First-principles data

In2NP (Pmn21) / PET-OMat-S+D3(BJ) (machine-learned potential) / volume: 20.1 Å³ per atom
Ge1 N8 Si4 Zr1 (Pm) / GFN1-xTB (tight binding) (remark: doubtful: the cell is unstable against strain in DFT) / B0: 118 GPa
C (Fd-3m), (111) surface, 12.3 Å film, hydrogen-capped / r²SCAN+D4 (remark: doubtful: it includes the strain energy of another functional's geometry) / excess energy per unit surface area vs. the bulk and free H2 molecules: -0.797 J/m2
NaCl-type SnSe(001) slab, film thickness 11.9 Å / PW91 (remark: doubtful: it includes the strain energy of another functional's geometry) / surface formation energy: 0.12 J/m2
W2Se3Te (P21/m) / PET-MAD-S 1.6+D3(BJ) (machine-learned potential) / wavenumber of the lowest-lying optical phonon at the Brillouin zone centre (negative if imaginary): 18.80 cm-1
dhcp Co (P63/mmc) / DFT-PBE / volume: 10.8 Å³ per atom [measured: Co (Fm-3m): volume = 11.13 Å³/atom (diffraction)]
rock-salt LiCl(001) slab, film thickness 15.4 Å / DFT (LDA) / ionisation energy: 7.47 eV
tetragonal BaTiO3 (P4mm), neutral O vacancy (next to 1 Ti), 30-atom cell / DFT-PBEsol / largest atomic shift in the host crystal: 0.244 Å
Ba2AgAuBi2 (P-6m2), (11-20) surface, 7.5 Å film / SevenNet-0 (machine-learned potential) / surface formation energy: 0.39 J/m2
anticotunnite Rb2S(010) slab, film thickness 10.1 Å / PBE+D3 / EA: 0.36 eV
Ge3 Si2 Sn1(11-20) slab (P3m1), H-terminated 6.1 Å slab / DFT-PBEsol / EA: 3.08 eV
As1 Cr1, (010)-oriented film, ~7 Å thick / DFT-PBE / a-axis length: 5.669 Å / cell parameter along the b axis: 6.276 Å / average nearest-neighbor distance ⟨dNN⟩: 2.469 Å / vertical distance between the top and bottom atoms: 5.845 Å
O4 V1 Y1 (I41/amd) / DFT-HSE06 / calculated Eg: 4.46 eV [measured: band gap = 3.8 eV (zircon, single crystal, optical absorption and reflectance)]
Au1 Cu1 Sn1(001) slab (I4/mmm), film thickness 12.8 Å / DFT-PBEsol / surface formation energy: 0.82 J/m2
alpha-Si3N4, substitutional S impurity at the N site (S_N) (site 3 of 4), 1 out of 16 / PBE+D3(BJ) / total spin moment per cell: 1 Bohr magnetons / largest local magnetic moment (spin contribution): 0.573 Bohr magnetons
S3 Sb4 Se3, nanosheet / DFT (LDA) / reciprocal of the direction-averaged inverse hole effective mass: 0.534 m_e
Cu(110) slab (Fm-3m), film thickness 6.3 Å / PET-OMAD-S (machine-learned potential) / surface formation energy: 1.97 J/m2 [measured: Cu (Fm-3m): mean surface energy = 1.78 J/m²]
Hg1 Mg1 S6 Si2 (R3) / DFT-PBEsol / reciprocal of the direction-averaged inverse hole effective mass: 0.570 m_e
S1 Ta1 Te1 (R3m), nanosheet, 2 monolayers / PBE+D3(BJ) / mean density of states in a window of roughly ±0.2 eV centred on EF: 0.750 states/eV per atom
beta-GaAlO3 (C2/m), substitutional Pb impurity at the Ga site (Pb_Ga), Pb doping level: 16.7% / DFT-PBE / a-axis length: 12.32 Å / cell parameter along the b axis: 3.036 Å / lattice parameter c: 5.918 Å / average distance from the dopant site to its 4 nearest neighbors: 2.155 Å / relative change in volume per atom: 4.893 %
C2 Si1 Ti1 (P63mc) / HSE03 / calculated maximum bandgap in the neighbourhood of the Fermi energy: 1.813 eV / calculated energy gap between occupied and unoccupied states: 1.813 eV
In2 O6 W1(001) slab (P42/mnm), film thickness 19.3 Å / DFT-PBEsol / ionisation energy: 4.81 eV
Cd3ZnS4 (P-43m), neutral S vacancy, 32-atom cell, from the pure elements / PET-OMat-S (machine-learned potential) / formation energy: 2.46 eV
Sc1 Sn2 (I41/amd) / DFT (LDA) / mean density of states in a window of roughly ±0.4 eV centred on EF: 0.506 states/eV per atom
Mg1 O2 Zn1 (P4/mmm) / revPBE+D3(BJ) / volume: 9.6 Å³ per atom
Pb5 S4 Se1 (C2/m), neutral Li at an interstitial site (Li_i), 30-atom supercell, elemental reference states / SevenNet-l3i5 (machine-learned potential) / formation energy: -0.81 eV
6R-CaSi2, substitutional Sc impurity at the Ca site (Sc_Ca), Sc doping level: 12.5% / vdW-DF-C09 / mean density of states in a window of roughly ±0.4 eV centred on EF: 0.242 states/eV per atom
B2 MnPd(110) slab (Pm-3m), film thickness 17.4 Å / DFT-r2SCAN (remark: not the ground state) / net spin moment: 2.29 μ_B/atom
S1 Se1 Sn2(100) slab (Pmn21), film thickness 8.2 Å / SCAN (remark: doubtful: it includes the strain energy of another functional's geometry) / surface formation energy: 0.40 J/m2
hexagonal Li3Sb(0001) slab, film thickness 16.7 Å / DFT-PBE / EA: 2.36 eV [measured: Li3Sb (hexagonal, P63/mmc): electron affinity = 2.9 eV (n-type)]
hcp Al (P63/mmc), (10-10) surface, 14.8 Å film / PW91 (remark: doubtful: it includes the strain energy of another functional's geometry) / surface formation energy: 0.76 J/m2 [measured: Al (Fm-3m): mean surface energy = 0.98 J/m² (crystal-vapor)]
S1 Se1 Te1 Zn3(11-20) slab (P3m1), film thickness 6.1 Å / PBE0@PBE / EA: 3.11 eV